Calculations on IrPd$_{2}$Ge$_{4}$ (space group P$\bar{1}$) (uniaxial strain ε = +1% along [001]) with DFT (PBEsol) (remark: doubtful: it relaxed to a cell whose proportions differ from the given one's by over 8%) yield a volume of 16.3 Å³ per atom.

Calculations on Pb2H2Cl4 (space group P21/c) with rev-vdW-DF2 yield a calculated band gap of 0.79 eV.

Calculations on ordered ZnSe$_{0.5}$Te$_{0.5}$ (space group Pmmn) with HSE06 hybrid DFT yield a density of states within about 0.2 eV of the Fermi level of 0.133 states/eV per atom.

With r2SCAN meta-GGA, we obtain for Rb$_{3}$CrS$_{4}$ (space group I$\bar{4}$3m) (keeping the Rb$_{3}$CrSe$_{4}$ lattice) a magnetic moment of 0.12 μB per atom.

With DD-r2SCANH, we obtain for ordered Mg$_{1.5}$Zn$_{0.5}$SnO$_{3}$ (space group P4mm) a calculated smallest direct gap of 3.634 eV.

With optPBE-vdW, we obtain for Ca$_{2}$Co$_{2}$CuO$_{5}$ (space group Amm2) a magnetic moment of 0.35 μB per atom.

With DFT (PBEsol), we obtain for delafossite PdCoO$_{2}$ (space group R$\bar{3}$m) (applied [1$\bar{1}$00]–[0001] shear of +1.5%) a density of states within about 0.2 eV of the Fermi level of 0.163 states/eV per atom, a mean Fermi velocity of 5.254 10⁵ m/s, an energy relative to the unstrained cell of 0.435 meV/atom and a shear stress of 0.923 GPa.

Calculations on C$_{8}$H$_{7}$ClO$_{2}$Ru (space group P$\bar{1}$) (+1% equibiaxial strain in (001)) with rVV10 (remark: doubtful: the cell isn't fully relaxed) yield a hole mass (harmonic mean over directions) of 7.719 m_e, an energy relative to the unstrained cell of 0.131 meV/atom and a mean in-plane stress, positive in tension of 0.229 GPa.

With r2SCAN meta-GGA, we obtain for ordered Hf$_{0.5}$Ti$_{1.5}$Si$_{0.25}$Ge$_{0.75}$ (space group C2) a formation energy of -0.65 eV per atom.

Calculations on Pb2HgS2Cl2 (space group C2/m) (+3% biaxial strain in the (001) plane) with r2SCAN meta-GGA (remark: doubtful: it relaxed to a cell whose proportions differ from the given one's by over 8%) yield a hole mass (harmonic mean over directions) of 1.918 m_e, an energy relative to the unstrained cell of 9.607 meV/atom and a mean in-plane stress, positive in tension of 1.733 GPa.

Calculations on palladium(II) selenide (PdSe) (space group Fm$\bar{3}$m) with DFT-LDA yield a volume of 17.2 Å³ per atom. Experimentally, PdSe (P42/mbc) has a volume of 19.50 Å³/atom (153 K, diffraction).

With PET-OMat-S (machine-learned potential), we obtain for UAsS (space group P4/nmm) an elastic constant C44 of 57.49 GPa, a Poisson's ratio (Hill average) of 0.249, a longitudinal speed of sound in a polycrystal of 4.139 km/s, a transverse speed of sound in a polycrystal of 2.394 km/s and an elastic Debye temperature of 291.6 K.

Calculations on MoCo$_{5}$ (space group Cmmm) with DFT (PBEsol) yield a density of states within about 0.2 eV of the Fermi level of 1.309 states/eV per atom, a spin polarisation near the Fermi level of -24.24 % and a largest spin moment on one atom of 1.158 μB.

With DFT (PBEsol), we obtain for BaBiSbO$_{6}$ (space group P312) an electron effective mass of 0.48 electron masses.

With N12, we obtain for Li$_{2}$GaMnSe$_{4}$ (space group P2/m) (↑↓↑↓ spin stacking of (010) planes) (remark: doubtful: it includes the strain energy of another functional's geometry) an energy relative to the ferromagnetic start of 70.74 meV per Mn atom.

Calculations on Ba2IrPtIn4 (space group Amm2) (+2% uniaxial strain along [010]) with r2SCAN meta-GGA yield a lattice constant a of 8.006 Å, a lattice constant b of 4.606 Å, a density of 8.707 g/cm³, a mean distance to the nearest neighbour of 2.878 Å, a longest distance from Ba to its first shell of neighbours of 3.767 Å and a mean transverse strain of -0.861 %.

With RPA@r2SCAN, we obtain for lead titanate (PbTiO$_{3}$) (space group R$\bar{3}$c) a formation energy of -2.48 eV per atom. In the lab, PbTiO3 (P4mm) shows a formation enthalpy of -1195 kJ/mol (298 K).

With MACE-MPA-0 (machine-learned potential), we obtain for PdAu3Sb6 (space group P3m1) a volume of 25.2 Å³ per atom.

Calculations on MgTaAg6 (space group P4/mmm) (on the lattice of MgTaPd6) with HSE06 hybrid DFT yield a density of states within about 0.2 eV of the Fermi level of 0.414 states/eV per atom.

Calculations on ordered Cr$_{4}$In$_{0.5}$Ga$_{0.5}$ (space group P4/m) (applied [110]–[001] shear of +3%) with DFT (PBEsol) yield a magnetic moment of 0.00 μB per atom.

Calculations on In3S4 (space group Cmmm) (on the lattice of Sc3S4) with r2SCAN meta-GGA yield a bulk modulus of 104 GPa.

With SevenNet-l3i5 (machine-learned potential), we obtain for V$_{3}$GeSi$_{5}$ (space group I4mm) a shear modulus (Hill average) of 64.77 GPa, a Young's modulus (Hill average) of 174.2 GPa, an elastic constant C11 of 210.3 GPa, an elastic constant C12 of 175.4 GPa, an elastic constant C13 of 146.5 GPa and an elastic constant C33 of 348.5 GPa.

Calculations on SbP (space group C2/m) (at 0.5 GPa) with rSCAN yield a density of states within about 0.2 eV of the Fermi level of 0.208 states/eV per atom and a mean Fermi velocity of 10.54 10⁵ m/s.

Calculations on AuCuO$_{2}$ (space group R$\bar{3}$m) (keeping the YCuO$_{2}$ lattice) with HSE06 hybrid DFT yield a calculated band gap of 0.00 eV.